- PtNi3 (Pmmm): EAM (force field) average volume per atom 11.5 Å3/atom
- Si3C2Ge (P3m1): DFT (r2SCAN) average volume per atom 13.1 Å3/atom
- TaTi2Al6 (C222): SCAN average volume per atom 16.4 Å3/atom
- β-gallium nitride, uniaxial [111] strain of +1%: Stillinger-Weber (force field) average volume per atom 11.5 Å3/atom [lab value: unstrained GaN (P63mc): volume 11.52 Å³/atom (diffraction)]
- Fe5Ni (R-3m): MEAM (force field) average volume per atom 13.6 Å3/atom
- MgCdZn2Te4 (Pm): RPBE+D3 average volume per atom 31.8 Å3/atom
- In3AlP4 (Cm), -0.8% uniaxial strain along [001]: CHGNet 0.3.0 (machine-learned potential) average volume per atom 24.5 Å3/atom
- MgSiN2 (P3m1): DFT-LDA average volume per atom 10.7 Å3/atom
- CsCl-type cesium auride: RPBE average volume per atom 49.2 Å3/atom [lab value: volume 38.71 Å³/atom (diffraction)]
- Au3Ag2In2Sn3 (Pm): SevenNet-l3i5 (machine-learned potential) average volume per atom 23.5 Å3/atom
- Co2Ni3Si10 (R-3m): GFN1-xTB (tight binding) average volume per atom 14.4 Å3/atom
- Mg5S3Se2 (R3m): DFT (PBEsol) average volume per atom 23.9 Å3/atom